Computed values

According to DFT-LDA, Cu$_{2}$NiMn in I4/mmm (remark: doubtful: it includes the strain energy of another functional's geometry) has an enthalpy of formation of 0.13 eV/atom. At the DFT (PBEsol) level, YAlB in Cmcm (remark: without LO-TO splitting) shows a highest optical phonon frequency at Γ of 618 cm^-1. According to LDA+SOC, β-Sn in I41/amd (+0.5% uniaxial strain along [001]) has an atomic volume of 26.2 Å^3/atom. In experiments on unstrained Sn (I41/amd), the volume is 27.05 Å³/atom (diffraction). At the HSE06 hybrid DFT level, WAg$_{2}$Se$_{4}$ in I$\bar{4}$2m (remark: doubtful) shows an electron band mass of 1.14 m0. According to r2SCAN meta-GGA, Be$_{5}$MgS$_{2}$Te$_{4}$ in P3m1 ([0001] axis strained uniaxially by -1.5%) (remark: without LO-TO splitting) has a highest optical phonon frequency at Γ of 625 cm^-1. At the DFT (PBEsol) level, ZnMg$_{5}$O$_{6}$ in P$\bar{3}$m1 (+2.25% (0001) biaxial strain) shows a lowest q = 0 optical phonon frequency ν$_{opt}$ (minus sign if imaginary) of 94.01 cm^-1, a lattice thermal conductivity at 300 K, averaged over x, y and z of 9.882 W/m·K, a κ$_{ph}$(300 K) perpendicular to the c axis of 11.64 W/m·K, a c-axis phonon thermal conductivity κ$_{ph}$ at T = 300 K of 6.355 W/m·K and an average lattice thermal conductivity of the isotopically pure crystal at 300 K of 10.22 W/m·K. According to DFT (PBEsol), TiRh5 in Cmmm (at 15 GPa) has a computed band gap E$_{g}$ of 0.00 eV. According to TASK, RbNa2SbO4 in I-42m has a computed smallest valence-to-conduction band gap at the same k-point of 4.694 eV. According to SCAN, GaZn$_{2}$Ti in P4/mmm (remark: doubtful: it includes the strain energy of another functional's geometry) has an enthalpy of formation of -0.41 eV/atom. At the DFT-LDA level, tin dioxide in P$\bar{3}$m1 shows a lowest q = 0 optical phonon frequency ν$_{opt}$ (minus sign if imaginary) of 418.9 cm^-1. At the HSE06 hybrid DFT level, BeCdSn2As4 in I-4 shows a computed smallest valence-to-conduction band gap at the same k-point of 0.799 eV. According to AM05, HgZn4S4Te in R3m (remark: doubtful: it includes the strain energy of another functional's geometry) has an enthalpy of formation of -0.50 eV/atom. At the HSE06 hybrid DFT level, Sr3Sc4O9 in R-3 shows an atomic volume of 13.6 Å^3/atom. At the HSE06+D3(BJ) level, ZrY$_{2}$N$_{2}$ in R$\bar{3}$m shows a DOS within ~0.2 eV of E$_{F}$ of 0.283 states/eV per atom. At the HSE06 hybrid DFT level, GaNi$_{4}$Ge$_{3}$ in Im$\bar{3}$m shows an atomic volume of 12.3 Å^3/atom. According to HSE06 hybrid DFT, Ni$_{4}$Fe in Immm (+3% (100) biaxial strain) has an atomic volume of 11.8 Å^3/atom. At the r2SCAN meta-GGA level, LaAlO3 in P21/m shows a density ρ of 5.065 g/cc, a nearest-neighbor distance averaged over all atoms of 1.906 Å, a lattice parameter a of 5.623 Å, a lattice parameter b of 3.911 Å, a lattice parameter c of 6.793 Å and a conventional unit-cell parameter β of 110.2 °. When LaAlO3 (perovskite, R-3c) is measured, the density is 6.532 g/cm³ (from unit-cell volume). At the r2SCAN meta-GGA level, Ir$_{3}$Cr in Pm$\bar{3}$m ([111] axis strained uniaxially by +1%) (remark: without LO-TO splitting) shows a highest optical phonon frequency at Γ of 198 cm^-1. According to r2SCAN meta-GGA, Al$_{6}$Rh$_{3}$Ni in Amm2 has an average bond length from Rh to its 8 closest atoms of 2.580 Å. At the r2SCAN meta-GGA level, GaAgZnTe$_{3}$ in Cm shows an atomic volume of 30.0 Å^3/atom. At the r2SCAN meta-GGA level, half-Heusler TiPtGe in F-43m shows a lattice parameter a of 5.950 Å, a density ρ of 9.952 g/cc, a nearest-neighbor distance averaged over all atoms of 2.576 Å, a shortest Pt–X distance (X in the first shell) of 2.576 Å and a d$_{max}$ from Pt to its first coordination shell of 2.576 Å. In experiments on it, a = 5.935 Å (powder, diffraction). According to optPBE-vdW, A15 RhNb$_{3}$ ([110] axis strained uniaxially by +0.5%) has an atomic volume of 17.3 Å^3/atom. In experiments on unstrained RhNb3 (Pm-3n), the volume is 16.73 Å³/atom (diffraction). According to SevenNet-l3i5 (machine-learned potential), Nb$_{3}$TiCN$_{3}$ in Pm$\bar{3}$m has a lowest q = 0 optical phonon frequency ν$_{opt}$ (minus sign if imaginary) of 55.23 cm^-1. According to r2SCAN meta-GGA, YPtGe in P63mc (remark: doubtful) has an enthalpy of formation of -1.18 eV/atom. At the AM05 level, ordered Hf$_{0.25}$Zr$_{0.75}$O$_{2}$ in Pm shows an electron band mass of 1.09 m0. According to DFT-LDA, ordered Sn$_{0.5}$Ge$_{0.5}$O in P4mm (-4.5% (001) biaxial strain, out-of-plane dimension fixed) has a lowest q = 0 optical phonon frequency ν$_{opt}$ (minus sign if imaginary) of 137.1 cm^-1. At the DFT (PBEsol) level, Mo$_{2}$WTaN$_{4}$ in P$\bar{3}$m1 (under 3 GPa pressure) shows an intrinsic resistivity at 300 K of 14.1 micro-ohm cm. At the HSE06 hybrid DFT level, cadmium indate in P$\bar{4}$2m shows a computed band gap E$_{g}$ of 2.17 eV. At the DFT (PBEsol) level, ZrGaInAl in Pmmm shows a DOS within ~0.2 eV of E$_{F}$ of 0.405 states/eV per atom, a mean Fermi speed of 6.438 10⁵ m/s, a Hill shear modulus of 47.27 GPa, a Young's modulus E in the Hill approximation of 122.0 GPa, a Drude plasma energy ħω_p averaged over directions of 5.740 eV and a ρ$_{0λ}$ averaged over transport directions of 12.27 10⁻¹⁶ Ω m². According to r2SCAN meta-GGA, SnHgCu$_{2}$SeS$_{2}$Te in Cm has a computed band gap E$_{g}$ of 0.00 eV. According to MACE-MPA-0+D3(BJ) (machine-learned potential), scandium oxysulfide in P$\bar{3}$m1 has a lowest q = 0 optical phonon frequency ν$_{opt}$ (minus sign if imaginary) of 164.4 cm^-1. At the r²SCAN+D3(BJ) level, InPdRuMg in F$\bar{4}$3m shows a computed band gap E$_{g}$ of 0.00 eV.